Computed values

HfGe (Fm-3m, No. 225) was studied in DFT (r2SCAN), where its density of states N(E) averaged over approximately E_F ± 0.2 eV equals 0.218 states/eV per atom, its ⟨v_F⟩ equals 5.773 10⁵ m/s, its polarization-averaged intraband plasma energy equals 3.274 eV and its directionally averaged resistivity–mean free path product equals 29.21 10⁻¹⁶ Ω m².
Within DFT (PBEsol), LaIrGa5 (P4/mmm) (on the lattice of LaCoGa5) is found to have a density of states N(E) averaged over approximately E_F ± 0.2 eV of 0.294 states/eV per atom.
La2Au (P-3m1, No. 164) was studied in hybrid DFT (HSE06), where its density of states N(E) averaged over approximately E_F ± 0.2 eV equals 0.904 states/eV per atom, its Hill shear modulus equals 9.19 GPa, its Young's modulus (Voigt–Reuss–Hill average) equals 24.46 GPa, its elastic constant C11 equals 34.90 GPa, its elastic constant C12 equals 9.98 GPa and its elastic constant C13 equals 19.03 GPa.
Within WC, Ag5InSb (P4/mmm, No. 123) is found to have a density of states N(E) averaged over approximately E_F ± 0.2 eV of 0.320 states/eV per atom.
Within r²SCAN+rVV10, TiNbAl6 (P4/mmm, No. 123) is found to have a density of states N(E) averaged over approximately E_F ± 0.2 eV of 0.268 states/eV per atom.
Within DFT (r2SCAN), Ni2PdS4 (Cmmm, No. 65) is found to have a density of states N(E) averaged over approximately E_F ± 0.2 eV of 0.504 states/eV per atom.
D019 Mn3Ge (uniaxial strain ∥ [0001]: -0.75%) was studied in DFT (r2SCAN), where its density of states N(E) averaged over approximately E_F ± 0.2 eV equals 0.715 states/eV per atom, its DOS spin polarization near E_F equals -24.45 %, its maximum local spin moment equals 3.549 μ_B, its strain energy per atom equals 0.404 meV/atom and its uniaxial stress (tension positive) equals -1.324 GPa. Experimentally, unstrained Mn3Ge (hexagonal, breathing kagome, P63/mmc) has an ordered moment of 2.2 μB (for Mn, 10 K, polarized neutron diffraction).
LaTi2GaC (P4/mmm, No. 123) was studied in WC, where its density of states N(E) averaged over approximately E_F ± 0.2 eV equals 0.971 states/eV per atom, its DOS spin polarization near E_F equals 8.11 % and its maximum local spin moment equals 0.103 μ_B.
Within DFT (PBEsol), TiCu2Ir (Pmm2, No. 25) is found to have a density of states N(E) averaged over approximately E_F ± 0.2 eV of 0.529 states/eV per atom, a ⟨v_F⟩ of 3.556 10⁵ m/s, a Hill shear modulus of 78.27 GPa, a Young's modulus (Voigt–Reuss–Hill average) of 207.2 GPa, a polarization-averaged intraband plasma energy of 3.971 eV and a directionally averaged resistivity–mean free path product of 13.28 10⁻¹⁶ Ω m².
Within BEEF-vdW, AuF2 (Cmce, No. 64) (uniaxial strain ∥ [001]: +2%) (remark: doubtful: it relaxed to a cell whose proportions differ from the given one's by over 8%) is found to have a density of states N(E) averaged over approximately E_F ± 0.2 eV of 0.507 states/eV per atom, a strain energy per atom of 0.271 meV/atom and a uniaxial stress (tension positive) of 0.332 GPa.
Within HISS, AgCu (Pm-3m, No. 221) (lattice fixed to that of PdCu) is found to have a density of states N(E) averaged over approximately E_F ± 0.2 eV of 0.245 states/eV per atom and a ⟨v_F⟩ of 12.54 10⁵ m/s.
Within DFT (r2SCAN), B2 ScZn (Pm-3m) is found to have a density of states N(E) averaged over approximately E_F ± 0.2 eV of 0.762 states/eV per atom and a ⟨v_F⟩ of 4.210 10⁵ m/s.
Sr2Li3Al4Si (P-4m2, No. 115) (lattice fixed to that of Sr2Zn3Al4Si) was studied in DFT (PBEsol), where its density of states N(E) averaged over approximately E_F ± 0.2 eV equals 0.450 states/eV per atom.
TiNiCo5 (P4/mmm, No. 123) was studied in AM05, where its density of states N(E) averaged over approximately E_F ± 0.2 eV equals 1.359 states/eV per atom, its DOS spin polarization near E_F equals -67.76 % and its maximum local spin moment equals 1.602 μ_B.
Within AM05, RbIr2As2 (I4/mmm, No. 139) is found to have a density of states N(E) averaged over approximately E_F ± 0.2 eV of 0.281 states/eV per atom.
ordered Ta0.75Nb0.25W (Cmmm, No. 65) was studied in DFT (PBEsol), where its density of states N(E) averaged over approximately E_F ± 0.2 eV equals 0.732 states/eV per atom, its Hill shear modulus equals 73.76 GPa, its Young's modulus (Voigt–Reuss–Hill average) equals 202.2 GPa, its VRH Poisson's ratio equals 0.370, its isotropic aggregate V_P equals 4.556 km s⁻¹ and its transverse elastic wave velocity in the polycrystal equals 2.067 km s⁻¹.
Pd2AuCu (P4/mmm, No. 123) was studied in r²SCAN+SOC, where its density of states N(E) averaged over approximately E_F ± 0.2 eV equals 0.683 states/eV per atom.
W3Ga (Pm-3n, No. 223) was studied in DFT (PBEsol), where its density of states N(E) averaged over approximately E_F ± 0.2 eV equals 0.381 states/eV per atom, its Hill shear modulus equals 143.8 GPa, its Young's modulus (Voigt–Reuss–Hill average) equals 368.0 GPa, its elastic constant C11 equals 546.5 GPa, its elastic constant C12 equals 143.8 GPa and its elastic constant C44 equals 114.5 GPa.
MoAu8 (I4/mmm, No. 139) was studied in DFT (r2SCAN), where its density of states N(E) averaged over approximately E_F ± 0.2 eV equals 0.442 states/eV per atom, its DOS spin polarization near E_F equals 2.67 % and its maximum local spin moment equals 2.837 μ_B.
Within DFT (r2SCAN), Ga3PSb2 (P3m1, No. 156) (sheared by +3% between the [0001] and [11-20] axes) is found to have a density of states N(E) averaged over approximately E_F ± 0.2 eV of 0.030 states/eV per atom, a strain energy per atom of 2.522 meV/atom and a shear component of the stress tensor of 1.040 GPa.
Within DFT (PBEsol), Mg2B (P-3m1, No. 164) is found to have a density of states N(E) averaged over approximately E_F ± 0.2 eV of 0.296 states/eV per atom, a Hill shear modulus of 42.78 GPa, a Young's modulus (Voigt–Reuss–Hill average) of 105.4 GPa, an elastic constant C11 of 181.2 GPa, an elastic constant C12 of 31.62 GPa and an elastic constant C13 of 21.98 GPa.
Within AM05, Re3Si4 (I4/mmm, No. 139) (at a pressure of 16 GPa) is found to have a density of states N(E) averaged over approximately E_F ± 0.2 eV of 0.367 states/eV per atom.
HfTiNbAu (P4mm, No. 99) was studied in DFT (r2SCAN), where its density of states N(E) averaged over approximately E_F ± 0.2 eV equals 0.982 states/eV per atom and its ⟨v_F⟩ equals 3.767 10⁵ m/s.
L12 PtPd3 was studied in WC, where its density of states N(E) averaged over approximately E_F ± 0.2 eV equals 1.958 states/eV per atom and its ⟨v_F⟩ equals 2.769 10⁵ m/s.
AgCu2Al (Ama2, No. 40) was studied in DFT (r2SCAN), where its density of states N(E) averaged over approximately E_F ± 0.2 eV equals 0.295 states/eV per atom.
TiCu2 (Cmcm, No. 63) was studied in AM05, where its density of states N(E) averaged over approximately E_F ± 0.2 eV equals 0.531 states/eV per atom.
Within MVS, Co2VSi3 (P-4m2, No. 115) is found to have a density of states N(E) averaged over approximately E_F ± 0.2 eV of 0.443 states/eV per atom.
Ni2CuAl3 (P-3m1) was studied in SCAN, where its density of states N(E) averaged over approximately E_F ± 0.2 eV equals 0.248 states/eV per atom.
Within MS-PBEl, β-MoGe2 (I4/mmm) (-3.6% uniaxial strain along [100]) is found to have a density of states N(E) averaged over approximately E_F ± 0.2 eV of 0.238 states/eV per atom, a ⟨v_F⟩ of 4.094 10⁵ m/s, a strain energy per atom of 17.58 meV/atom and a uniaxial stress (tension positive) of -10.26 GPa.
MoIrGe (Imma, No. 74) was studied in DFT (PBEsol), where its density of states N(E) averaged over approximately E_F ± 0.2 eV equals 0.568 states/eV per atom, its Hill shear modulus equals 81.57 GPa, its Young's modulus (Voigt–Reuss–Hill average) equals 220.7 GPa, its polarization-averaged intraband plasma energy equals 4.237 eV, its directionally averaged resistivity–mean free path product equals 12.99 10⁻¹⁶ Ω m² and its VRH Poisson's ratio equals 0.353.
Within WC, HfMo3C4 (Cmmm, No. 65) (lattice fixed to that of HfTa3C4) is found to have a density of states N(E) averaged over approximately E_F ± 0.2 eV of 0.587 states/eV per atom.
BaCaGeBi (Pmmm, No. 47) was studied in DFT (PBEsol), where its density of states N(E) averaged over approximately E_F ± 0.2 eV equals 0.493 states/eV per atom, its ⟨v_F⟩ equals 7.269 10⁵ m/s, its Hill shear modulus equals 21.10 GPa, its Young's modulus (Voigt–Reuss–Hill average) equals 53.29 GPa, its VRH Poisson's ratio equals 0.263 and its isotropic aggregate V_P equals 3.221 km s⁻¹.